{"formula": "tetragonal AgHg2InSe4", "sg": "#121", "case": "neutral hydrogen interstitial, 32-atom cell", "xc": "HSE", "calculated max. energy gap near EF [eV]": 0.347, "calculated occupied-unoccupied gap [eV]": 0.000}
{"formula": "scheelite-type YVO4", "sg": "I41/a", "case": "H substituting for O, 6.25% H", "measured": "undoped YVO4 (zircon, I41/amd): band gap = 3.8 eV (single crystal, optical absorption and reflectance)", "xc": "r2SCAN+D3(BJ)-ATM", "remark": "doubtful", "calculated max. energy gap near EF [eV]": 2.302}
{"formula": "trigonal Ga7AlSe6S2", "sg": "#156", "case": "tellurium substituting for sulfur (next to 3 Ga), 1 in 6", "xc": "SCAN0", "calculated max. energy gap near EF [eV]": 2.593, "calculated occupied-unoccupied gap [eV]": 2.593}
{"formula": "triclinic InGa3TeSe3", "sg": "#1", "case": "phosphorus substituting for selenium (site 6 of 6), 1 in 12", "xc": "HSE06+D3(BJ)", "calculated max. energy gap near EF [eV]": 0.415, "calculated occupied-unoccupied gap [eV]": 0.000}
{"formula": "monoclinic ScAuOSe", "sg": "#4", "case": "neutral oxygen monovacancy (site 1 of 2), 32-atom cell", "xc": "HSE", "remark": "doubtful", "calculated max. energy gap near EF [eV]": 1.163}
{"formula": "tetragonal cesium bisulfide", "sg": "#87", "case": "bismuth substituting for sulfur, 1 in 8", "xc": "r²SCAN", "remark": "doubtful: the k-mesh, or the interpolation on it, may be too coarse", "calculated max. energy gap near EF [eV]": 2.004, "calculated occupied-unoccupied gap [eV]": 0.000}
{"formula": "YGaAl6N8", "sg": "P-42m", "case": "neutral Al vacancy (site 1 of 3), 32-atom cell", "xc": "GW (G0W0 from r2SCAN)", "remark": "doubtful: the cell, or its vacuum, may be too small for this result", "calculated max. energy gap near EF [eV]": 1.675, "calculated occupied-unoccupied gap [eV]": 1.675}
{"formula": "cubic Au3VSe4", "sg": "#215", "case": "neutral gold monovacancy, 32-atom cell", "xc": "GGA-PBEsol", "calculated max. energy gap near EF [eV]": 0.330, "calculated occupied-unoccupied gap [eV]": 0.000}
{"formula": "tetragonal Ba5Bi2OTe", "sg": "#123", "xc": "GGA-PBEsol", "calculated max. energy gap near EF [eV]": 0.367, "calculated occupied-unoccupied gap [eV]": 0.367}
{"formula": "orthorhombic AuHS", "sg": "#39", "case": "neutral gold monovacancy, 48-atom cell", "xc": "HSE06+D3(BJ)", "calculated max. energy gap near EF [eV]": 2.644, "calculated occupied-unoccupied gap [eV]": 0.000}
{"formula": "tetragonal BeZnTe2", "sg": "#122", "case": "boron substituting for zinc, 1 in 8", "xc": "HSE", "calculated max. energy gap near EF [eV]": 1.324, "calculated occupied-unoccupied gap [eV]": 0.000}
{"formula": "Li2ZnGeSe4", "sg": "Pc", "case": "S substituting for Se (site 3 of 4), 1 in 16", "measured": "undoped Li2ZnGeSe4 (monoclinic, Pc): band gap = 2.5 eV (approximate value)", "xc": "DD-PBE0", "calculated max. energy gap near EF [eV]": 3.197, "calculated occupied-unoccupied gap [eV]": 3.197}
{"formula": "wurtz-stannite MgCu2SiSe4", "xc": "DFT-LDA", "calculated max. energy gap near EF [eV]": 0.842, "calculated occupied-unoccupied gap [eV]": 0.842}
{"formula": "rhombohedral Al7P3As4", "sg": "#160", "xc": "AM05", "calculated max. energy gap near EF [eV]": 1.320, "calculated occupied-unoccupied gap [eV]": 1.320}
{"formula": "Cd7S6Se", "sg": "R3m", "case": "Te substituting for S (site 2 of 6), 1 in 18", "xc": "HSE", "calculated max. energy gap near EF [eV]": 1.743, "calculated occupied-unoccupied gap [eV]": 1.743}
{"formula": "rhombohedral Y3Sc4N7", "sg": "#166", "case": "neutral yttrium interstitial, 42-atom cell", "xc": "r²SCAN", "calculated max. energy gap near EF [eV]": 0.544, "calculated occupied-unoccupied gap [eV]": 0.000}
{"formula": "zircon-type lanthanum orthovanadate", "case": "titanium substituting for vanadium, 1 in 6", "measured": "undoped LaVO4 (monoclinic monazite, P21/c): band gap = 3.5 eV (powder)", "xc": "HSE", "calculated max. energy gap near EF [eV]": 4.130, "calculated occupied-unoccupied gap [eV]": 0.000, "total spin moment per cell [μB]": 1, "maximum local spin moment [μB]": 0.196}
{"formula": "tetragonal Na6S2O9", "sg": "#139", "case": "neutral oxygen monovacancy (6-fold site), 34-atom cell", "xc": "GGA-PBEsol", "calculated max. energy gap near EF [eV]": 1.675, "calculated occupied-unoccupied gap [eV]": 1.222}
{"formula": "rhombohedral GeBi2Te4", "sg": "#166", "case": "mercury substituting for bismuth, 1 in 8", "measured": "undoped GeBi2Te4 (trigonal, R-3m): band gap = 0.19 eV", "xc": "DFT-LDA", "calculated max. energy gap near EF [eV]": 0.631, "calculated occupied-unoccupied gap [eV]": 0.000}
{"formula": "monoclinic Hg2Zn5S6Se", "sg": "#8", "case": "nitrogen substituting for sulfur (site 1 of 6), 16.7% N", "xc": "HSE", "remark": "doubtful: the k-mesh, or the interpolation on it, may be too coarse", "calculated max. energy gap near EF [eV]": 1.207, "total spin moment per cell [μB]": 0.111, "maximum local spin moment [μB]": 0.147}
{"formula": "rutile-type silicon(IV) oxide", "case": "iridium substituting for silicon, 1 in 16", "measured": "undoped SiO2 (P42/mnm): optical gap = 8.75 eV (single crystal, 290 K, optical absorption threshold)", "xc": "HSE", "calculated max. energy gap near EF [eV]": 3.571, "calculated occupied-unoccupied gap [eV]": 1.788, "total spin moment per cell [μB]": 1, "maximum local spin moment [μB]": 0.556}
{"formula": "Sn3Ge4Se2Te5", "sg": "Cm", "xc": "HSE", "calculated max. energy gap near EF [eV]": 0.303, "calculated occupied-unoccupied gap [eV]": 0.303}
{"formula": "rhombohedral Zn2SeTe", "sg": "#160", "case": "neutral tellurium antisite on the zinc site (next to 3 Se and 1 Te), 28-atom cell", "measured": "undoped ZnSe0.5Te0.5 (alloy, F-43m): band gap = 2.12 eV", "xc": "GGA-PBEsol", "calculated max. energy gap near EF [eV]": 0.567, "calculated occupied-unoccupied gap [eV]": 0.567}
{"formula": "tetragonal cadmium diarsenide", "sg": "#98", "measured": "band gap = 1.0 eV (approximate value, crystalline)", "xc": "MVS", "calculated max. energy gap near EF [eV]": 1.268, "calculated occupied-unoccupied gap [eV]": 1.268}
{"formula": "rock-salt CaO", "sg": "Fm-3m", "measured": "band gap = 6.9 eV (direct, from optical data)", "xc": "evGW0@r2SCAN", "calculated max. energy gap near EF [eV]": 6.287, "calculated occupied-unoccupied gap [eV]": 6.287}
{"formula": "monoclinic Cd4GeSe6", "sg": "#9", "measured": "band gap = 1.77 eV (single crystal, direct, photocurrent quantum yield spectra)", "xc": "DFT-LDA", "calculated max. energy gap near EF [eV]": 0.554, "calculated occupied-unoccupied gap [eV]": 0.554}
{"formula": "Pt3PdSe8", "case": "sheet", "xc": "HSEsol", "calculated max. energy gap near EF [eV]": 1.404, "calculated occupied-unoccupied gap [eV]": 1.404}
{"formula": "HgZn7S8", "sg": "Cm", "case": "neutral Zn vacancy (site 4 of 7), 32-atom cell", "xc": "HSE", "remark": "doubtful: the run may have ended in a false, metastable or unconverged electronic or spin state", "calculated max. energy gap near EF [eV]": 2.236, "calculated occupied-unoccupied gap [eV]": 0.000}
{"formula": "reidite (zirconium(IV) silicate)", "sg": "#88", "case": "lanthanum substituting for zirconium, 1 in 4", "measured": "undoped ZrSiO4 (amorphous): band gap = 6.0 eV", "xc": "HSE", "calculated max. energy gap near EF [eV]": 4.876, "calculated occupied-unoccupied gap [eV]": 0.477, "total spin moment per cell [μB]": 1, "maximum local spin moment [μB]": 0.313}
{"formula": "orthorhombic dicalcium stannate", "sg": "#55", "case": "silicon substituting for tin, 1 in 4", "measured": "undoped Ca2SnO4 (Pbam): band gap = 5.05 eV", "xc": "r2SCAN+rVV10", "calculated max. energy gap near EF [eV]": 3.356, "calculated occupied-unoccupied gap [eV]": 3.356}
{"formula": "orthorhombic iron disilicide", "sg": "#64", "measured": "band gap = 0.87 eV (direct, optical absorption)", "xc": "optB88-vdW", "calculated max. energy gap near EF [eV]": 0.641, "calculated occupied-unoccupied gap [eV]": 0.641}
{"formula": "TaMoReS6", "case": "neutral molybdenum antisite on the sulfur site (next to 1 Re and 2 Ta) in a sheet, 27-atom cell", "xc": "HSEsol", "calculated max. energy gap near EF [eV]": 1.317, "calculated occupied-unoccupied gap [eV]": 1.317, "total spin moment per cell [μB]": 1.965, "maximum local spin moment [μB]": 1.912}